DFT results

cubic Mn$_2$CoMg in No. 216 by M06-SX (remark: not the ground state) => largest spin moment on one atom 4.222 μB
HfVO4 in C2/m, +2.4% biaxial strain in the (001) plane by PBEsol => largest spin moment on one atom 0.976 μB, energy relative to the unstrained cell 13.38 meV/atom, mean in-plane stress, positive in tension 6.971 GPa
monoclinic H$_4$MnO$_2$F$_2$ in No. 12, keeping the H$_4$CuO$_2$F$_2$ lattice by MS-PBEl => largest spin moment on one atom 4.594 μB, median energy of the optical transitions 14.36 eV
Na2OsCl6 in R-3, -1.5% biaxial strain in the (0001) plane by HSE12s => largest spin moment on one atom 1.687 μB
orthorhombic MnS$_2$ (manganese disulphide) in No. 42 by HSE06+D3(BJ) => largest spin moment on one atom 3.286 μB [experimental value: MnS2 (pyrite, Pa-3): ordered moment = 5 μB (for Mn)]
pyrochlore yttrium ruthenate, -1.5% uniaxial deformation along [001] by HSE06 (remark: doubtful: the cells may be in different spin or electronic states, so their differences needn't come from the stated change) => largest spin moment on one atom 0.064 μB [experimental value: unstrained Y2Ru2O7 (Fd-3m): ordered moment = 1.36 μB (for Ru, roughly, by neutron scattering)]
trigonal BaInVF$_6$ in No. 156, up-up-down spin configuration by PBEsol => largest spin moment on one atom 1.473 μB, energy relative to the parallel start 0.204 meV per V atom
trigonal Cs2UI6 in P-3m1 by r2SCAN => largest spin moment on one atom 2.218 μB